[PBE] ZrO2 (zirconium oxide) (#62): calculated E_gap = 4.20 eV [measured: ZrO2 (P21/c): band gap 5.5 eV]
[LDA] BaCaHf2O6 (I-42m): electron effective mass m* = 0.81 mₑ
[PBE] ordered Mg2Ge0.5Si0.5O4 (#46), point defect Na_Mg (site 1 of 4), 1 in 8: a-axis lattice constant = 5.900 Å, cell parameter along the b axis = 8.437 Å, c-axis length = 11.76 Å, avg. dopant–NN distance (6 neighbors) = 2.222 Å, ΔV_atom/V_atom = 2.013 %
[SevenNet-0 (machine-learned potential)] Mg3Al2O6 (#160), point defect v_Mg^0 (site 2 of 3), 44-atom cell, from the pure elements: formation energy = 7.63 eV
[PBEsol] β-AuSe (C2/m), (010) surface, 3.7 Å film: surface energy = 0.63 J m-2
[PET-OMat-S+D3(BJ) (machine-learned potential)] ordered In0.5Sc0.25Al0.25N (#8), (010) surface, 5.2 Å film: surface energy = 1.77 J m-2
[r2SCAN] ordered LiTa0.5Nb0.5O3 (#146), point defect Zn_Li (site 1 of 2), 1 in 8 (remark: doubtful): net spin magnetic moment per cell = 0.000 μB, maximum local spin moment = 0.000 μB
[PBE] Fe3Co2Ni (Cmmm), (100) surface, 3.9 Å film: surface energy = 2.13 J m-2
[PBE] epsilon-Ti2N (P42/mnm), (100) surface, 7.4 Å film: DOS near E_F (about ±0.2 eV) = 1.204 states/eV per atom
[SevenNet-l3i5 (machine-learned potential)] RhPt (#166), (10-10) surface, 6.3 Å film: surface energy = 1.31 J m-2
[PBE] Al4P2AsSb (Cm): volume per atom = 23.7 Å³ per atom
[PBEsol] Ba2ZrPbO6 (#225), point defect Ca_Ba, 1 in 8: calculated largest gap near E_F = 2.407 eV, calculated E_gap (HOMO-LUMO) = 2.407 eV
[PBEsol] Ga3PAs2 (#44), (010) surface, 17.8 Å film: electron affinity χ = 4.16 eV
[r2SCAN] WPt2 (#71), point defect v_Pt^0, 27-atom cell: mean radial shift ⟨Δr⟩ of the defect's first neighbours (negative if inward) = -0.039 Å, maximum atomic displacement in the host lattice = 0.126 Å
[MACE-MPA-0 (machine-learned potential)] Li9Sb2As (#63): modulus of rigidity (Hill average) = 27.13 GPa, E_VRH = 63.96 GPa, highest zone-center phonon frequency of the computed cell = 424.1 cm-1, Li3Sb–Li3As mixing energy (P63/mmc endmembers as reference) = 9.439 meV per atom
[LDA] TiCoCuAl (#25), (110) surface, 4.4 Å film: calculated E_gap = 0.00 eV
[PBE+D3(BJ)] WMo3S8 (Pmm2), neutral S interstitial, 24-atom cell (remark: doubtful: the cells may differ in a second way, such as a distortion that only some of them made, so their differences needn't come from the stated change): maximum atomic displacement in the host lattice = 0.980 Å
[PBE+D3(BJ)] Sb2SeTe2 (#160): calculated largest gap near E_F = 0.218 eV, calculated E_gap (HOMO-LUMO) = 0.218 eV [measured: Sb2SeTe2 (alloy, R-3m): band gap 0.24 eV (300 K, infrared transmission)]
[LDA] TaWMo2P4 (Cm): DOS near E_F (about ±0.4 eV) = 0.459 states/eV per atom
[HSE06@PBE] B6N3AsP2 (P31m), (10-10) surface, 13.0 Å film: calculated smallest valence-to-conduction band gap at the same k-point = 0.691 eV
[r2SCAN] V5S4 (#87), (110) surface, 6.3 Å film: DOS near E_F (about ±0.2 eV) = 0.958 states/eV per atom
[PBEsol] Ge3Si3N8 (P-6), S substituting for N (next to 2 Ge and 1 Si), 1 in 16 (remark: doubtful: the moment doesn't fit the electron count, so bands are partly filled on this k-mesh): calculated largest gap near E_F = 1.536 eV, calculated E_gap (HOMO-LUMO) = 0.000 eV
[LDA] ordered Sn0.5Si0.5O2 (#65), point defect Sb_Sn, 1 in 4 (remark: doubtful): substitution energy E_sub = 2.40 eV
[r2SCAN] Cd2MgZnS3Te (Pm), neutral S vacancy (next to 1 Cd, 2 Mg and 1 Zn), 32-atom cell: mean radial shift ⟨Δr⟩ of the defect's first neighbours (negative if inward) = -0.263 Å, maximum atomic displacement in the host lattice = 0.694 Å